First-principles data

[optB86b-vdW] rutile tin(IV) oxide, at 4 GPa: calculated Eg = 1.0 eV [measured: SnO2 (P42/mnm) at ambient pressure: band gap = 3.47 eV (298 K)]
[PBEsol] SiGe in P3m1, at 1 GPa: lowest optical phonon frequency at Γ (imaginary shown as negative) = 61.49 cm^-1
[WC] TiWCN in P3: density of states N(E) averaged over approximately EF ± 0.4 eV = 0.356 states/eV per atom
[PET-MAD-S 1.6 (machine-learned potential)] CuSbSe2 in Pmn21 (remark: doubtful: it includes the strain energy of another functional's geometry): heat of formation = 0.0 eV per atom [measured: CuSbSe2 (Pnma): formation enthalpy = -98.49 kJ/mol (powder, 298 K, EMF)]